Computed values

At the PET-MAD-S 1.6 (machine-learned potential) level, K2ZnF4 (#139) shows a volume of 15.3 Å³ per atom. In experiments on K2ZnF4 (I4/mmm), the volume is 15.42 Å³/atom (diffraction).

According to DFT (LDA), MnAl (#221) (+1% biaxial strain in the (111) plane) (remark: without LO-TO splitting) has a top optical phonon of 359 cm⁻¹.

According to DFT-r2SCAN, Al7P5Sb2 (R3m) has a mean electron mass of 0.34 electron masses.

According to DFT-HSE06, NiB (Cmcm) has a computed band gap of 0.00 eV. In experiments on it, the band gap is 0 eV (metallic, no gap).

At the PET-OMAD-S (machine-learned potential) level, CaCdSi (P4/nmm) shows a bulk modulus of 56 GPa.

At the DFT (LDA) level, HfNiCuIn (#216) shows a volume of 14.7 Å³ per atom.

According to HISS, InGa3As4 (#25) (-0.5% biaxial strain in the (010) plane) (remark: without LO-TO splitting) has a top optical phonon of 280 cm⁻¹.

According to MS2, Cu3In (#221) has a density of states within about 0.2 eV of the Fermi level of 0.282 states/eV per atom and a mean Fermi velocity of 11.69 10⁵ m/s.

According to DFT-PBEsol, NaTlCu2Te2 (P-3m1) has a volume of 25.1 Å³ per atom.

According to DFT (LDA), Ti2MoAu (#225) (remark: without LO-TO splitting) has a top optical phonon of 240 cm⁻¹.

At the rVV10 level, 1T-TiTe2 (#164) shows a density of states within about 0.2 eV of the Fermi level of 0.521 states/eV per atom and a mean Fermi velocity of 3.704 10⁵ m/s.

At the DFT-PBEsol level, Ag2Ga2S3Te (#5) (-1.5% biaxial strain in the (001) plane) shows an energy relative to the unstrained cell of 2.331 meV/atom and a mean in-plane stress, positive in tension of -1.084 GPa.

According to Stillinger-Weber (force field), Cd3ZnSeTe3 (#160) (remark: without LO-TO splitting) has a top optical phonon of 287 cm⁻¹.

According to DFT-PBEsol, C15 ZrCo2 (#227) (+1.6% uniaxial strain along [001]) has a resistivity at 300 K of 44.0 μΩ cm.

At the DFT-HSE06 level, Ti2CuAs4 (#115) (remark: doubtful: it includes the strain energy of another functional's geometry) shows an energy of formation of -0.53 eV per atom.

According to r2SCAN+D3(BJ)+SOC, Cu3Ge (#221) has a density of states within about 0.2 eV of the Fermi level of 0.289 states/eV per atom and a mean Fermi velocity of 10.38 10⁵ m/s.

According to PBEsol+DMFT, CrGa2Te4 (P-3m1) has a computed band gap of 0.00 eV.

According to DFT-r2SCAN, V3Cr (#123) (remark: without LO-TO splitting) has a top optical phonon of 299 cm⁻¹.

According to optB88-vdW, PdPtGe2S4Se2 (Cm) has a hole mass (harmonic mean over directions) of 1.135 m_e and an energy of mixing from PtGeS2Se and PdGeS2Se in the C2/m structure of -0.796 meV/atom.

At the DFT (LDA) level, In4SSe3Te2 (R3m) (on the lattice of Sb4SSe3Te2) shows a density of states within about 0.2 eV of the Fermi level of 0.234 states/eV per atom.

According to CHGNet 0.3.0 (machine-learned potential), Pb2MgSnTe4 (R3m) (remark: without LO-TO splitting) has a top optical phonon of 107 cm⁻¹.

At the DFT-PBEsol level, Zr3TiSe8 (#8) shows an energy of formation of -1.23 eV per atom.

At the r2SCAN+rVV10 level, AgSnSb (#216) (+2.25% uniaxial strain along [001]) shows an energy relative to the unstrained cell of 2.282 meV/atom and a uniaxial stress, positive in tension of 1.185 GPa.

According to GFN1-xTB (tight binding), Ge (P42/mnm) has an energy relative to the diamond structure of 48.02 meV/atom.